Computed values

According to r²SCAN, AgH2Rh2 [I4/mmm] (remark: the magnetic order is undecided) has a net magnetic moment μ of 0.21 μB/atom.

According to r²SCAN, Al3BeIr4 [Im-3m] has a resistivity ρ at 300 K of 1.9 uOhm cm.

Measurements on Li2La2Ge3 (Cmcm) find a volume of 21.55 Å³/atom (200 K, diffraction). According to r²SCAN+rVV10, Li2La2Ge3 [Cmcm] has a V/N of 21.5 Å3/atom.

According to HSE06, KNO [C2/m] has a calculated smallest valence-to-conduction band separation at the same k-point of 4.07 eV.

According to r²SCAN, MoMn2P12 [C2/c] has a static relative permittivity of 26.1.

According to a learned potential, harmonic, on a structure that the potential relaxed and DFT didn't, LiZr2RhIn2 [P4/mmm] has a minimum optical mode frequency at Γ from a machine-learning force field (MLFF, imaginary modes negative) of 63 1/cm, a highest zone-centre mode wavenumber from an ML force field neglecting LO/TO splitting of 351 1/cm, a lowest cell-doubling zone-boundary phonon frequency (MLIP, imaginary modes shown as negative) of 26 1/cm, an imaginary soft-mode frequency from an ML potential (most negative value, 0 if none) of 0 1/cm, a phonon ω_max (MLIP) of 372 1/cm and an average vibrational frequency calculated with a machine-learned force field of 157 1/cm.

Measurements on CdO3Ti (α) find a formation enthalpy of -294.42 kcal/mol (298 K). According to r²SCAN, ferroelectric perovskite CdO3Ti [Pna21] has a formation energy from the elements of -2.52 eV atom⁻¹.

At the r²SCAN+rVV10 level, Br6Cs2Nb [Fm-3m] shows a calculated smallest valence-to-conduction band separation at the same k-point of 0.49 eV.

At the G0W0 with spin-orbit coupling level, AgO2Y [R-3m] shows a calculated bandgap of 4.26 eV.

At the r²SCAN level, CaCu4Al [Cmmm] shows a calculated bandgap of 0.00 eV.

At the r²SCAN level, Li2N3TiV [R3m] shows a formation energy from the elements of -1.22 eV atom⁻¹.

Experiment gives AlNaO4Si (nephelite, P63) a density of 2.61 g/cm³ (specific gravity). According to r²SCAN+rVV10, AlNaO4Si [Pc] (spin-paired calculation) has a volumetric mass density of 2.28 g/cm³ and a cohesive energy of the solid of 5.98 eV atom⁻¹.